Calculated properties

Crystal, Space group, System, Theory, ΔEf [eV/atom], measured
delta-YDS, "Pnma, No. 62", -, r²SCAN, -3.5, -
N2IO6Br, P1, -, r²SCAN+D4, -0.1, -
Mn6GaGe, "I-4m2, No. 119", -, r²SCAN, -0.1, -
AgAuF9, "P1, No. 1", -, PBE, -0.8, -
Li2CuAsO4, Pc, -, r²SCAN, -1.6, -
RbPO3, P21, -, PBE, -2.2, "RbPO3 (P21/c): formation enthalpy = -1237 kJ/mol (298.15 K, National Bureau of Standards evaluation of decomposition pressures)"
TlCu2NbS4, "Pbcm, No. 57", -, r²SCAN+rVV10, -0.7, -
Cr2V3Se6, "R-3, No. 148", -, r²SCAN, -1.0, -
Hf3Nb7, C2/m, no spin, r²SCAN, 0.0, -
PrLuO3 perovskite, -, -, r²SCAN, -3.7, -
Pa2NTe2, "P-3m1, No. 164", -, vdW-DF-cx, -1.0, -
Rh8Hg3Zn2Sn3, Pm-3m, -, r²SCAN, -0.3, -
lithium carbonate (Li2CO3), "Cm, No. 8", -, r²SCAN+rVV10, -2.0, Li2CO3 (C2/c): formation enthalpy = -1215.9 kJ/mol (298 K)
aluminium selenide (Al2Se3), "Cc, No. 9", -, HSE06, -1.0, "formation enthalpy = -566.8 kJ/mol (powder, 298 K, tabulated standard enthalpy of formation)"
lutetium hafnate (Lu2Hf2O7), "C2/m, No. 12", -, HSE06, -3.6, -
Rh5B, "Cmcm, No. 63", -, r²SCAN, -0.1, -
Cu2Mg3S4, "P-43m, No. 215", -, r²SCAN, -1.1, -
KRhS2, "R-3m, No. 166", -, PBE, -0.8, -
NiMnO3, "Cmcm, No. 63", -, r²SCAN+rVV10, -1.6, -
Sr3N2Te, "Pnma, No. 62", -, HSE06, -0.9, -
Li2CuHfO4, I-4m2, -, r²SCAN, -2.4, -
CuFeSeS, Cmm2, -, r²SCAN, -0.4, -
Lu4Hf2O7N2, C2/m, -, r²SCAN, -3.3, -
La2Al3I12Br3, "C2, No. 5", -, r²SCAN, -1.3, -
CsBa(CO3)F, P-6m2, -, r²SCAN+rVV10, -2.6, -
LaTaON2, Ima2, -, HSE06, -2.1, -
LiBe2BO4, Pc, -, r²SCAN, -2.7, -
DyPdCd, P-62m, -, PBE, -0.7, -
Ba2Fe3O7, "R3m, No. 160", -, r²SCAN+U, -2.1, -
tetragonal silicon disulfide, -, -, r²SCAN, -0.7, SiS2 (Ibam): formation enthalpy = -250.6 kJ/mol (298 K)
Na2CrH2F8, C2/m, -, r²SCAN+U, -2.5, -
LiSrVO4, Fdd2, -, r²SCAN, -2.8, -